Experiment gives GeO2 (P42/mnm) a volume of 9.22 Å³/atom (diffraction). Calculations on tetragonal germania with PBE+D3(BJ) yield a V/N of 10 Å3/atom. Calculations on CuPt-ordered Ga2PAs [R3m] (+1% uniaxial strain along [11-20]) with GFN1-xTB (tight binding) yield a V/N of 23 Å3/atom. With DFT (PBEsol), we obtain for NbO5Ta [Pm] (ε_biax = +1.6% in the (001) plane, all other strains zero) a mean nearest-neighbour distance of 1.946 Å, a min. Nb–1NN distance of 1.880 Å and a distance from niobium to the furthest atom in its first coordination sphere of 2.242 Å. Calculations on C2SbV [P63mc] with r2SCAN+rVV10 yield a DOS within ~0.2 eV of E_F of 0.557 states/eV per atom. As measured, NbOBr3 (phase not stated) has a formation enthalpy of -179.3 kcal/mol, or -1.555 eV/atom (298 K). Calculations on NbOBr3 [C2/m] with optB88-vdW (remark: doubtful: it includes the strain energy of another functional's geometry) yield a formation energy of -1.7 eV atom⁻¹. With DFT (PBEsol), we obtain for manganese aluminum [Pm-3m] (remark: doubtful: the cell is unstable against strain in DFT) a stiffness matrix element C11 of 151.2 GPa, a stiffness matrix element C12 of 174.7 GPa and a stiffness matrix element C44 of 109.7 GPa. Calculations on O6PbSnSr2 [C2/m] ((001) in-plane biaxial strain of +3%) with DFT (PBE) yield a computed minimum direct energy gap of 0.876 eV. Calculations on AlInO3 [R3c] ((0001) in-plane biaxial strain of +1%) with DFT (PBE) yield an electron band mass of 0.27 m_0. Calculations on Al7InN8 [P4/mmm] with DFT (PBEsol) yield a V/N of 9 Å3/atom. With DFT (PBEsol), we obtain for NiPtSi2 [Pmn21] (uniaxially strained by +3% along [010], zero transverse strain) (remark: doubtful) an energy difference ΔE with respect to the unstrained lattice of 10.41 meV/atom. With DFT (PBEsol), we obtain for GaIn3N4 [P3m1] ((0001) in-plane biaxial strain of +1%) an energy difference ΔE with respect to the unstrained lattice of 2.208 meV/atom and a mean biaxial stress (tension positive) of 2.564 GPa. Calculations on AsNb2O10Ta [Pm] (-3% uniaxial deformation along [010]) with SCAN yield a computed band gap of 0.6 eV. Calculations on N5Sc4Y [I4/mmm] (-1% uniaxial deformation along [001]) with DFT (PBEsol) yield a length of lattice vector a of 3.239 Å, a unit cell dimension c of 22.51 Å, a ρ_calc of 4.766 g/cm3, a mean nearest-neighbour distance of 2.199 Å, a min. N–1NN distance of 2.174 Å and a distance from nitrogen to the furthest atom in its first coordination sphere of 2.358 Å. Calculations on a sheet of TaSnS4 (on the lattice of TaSnSe4) with PW91 yield a DOS within ~0.2 eV of E_F of 0.277 states/eV per atom. Calculations on NbSSe [P-3m1] (using the MoSeS cell parameters) with DFT (LDA) yield a DOS within ~0.4 eV of E_F of 0.748 states/eV per atom. Calculations on titanium orthosilicate [P-3m1] with hybrid DFT (HSE06) yield a computed minimum direct energy gap of 4.944 eV.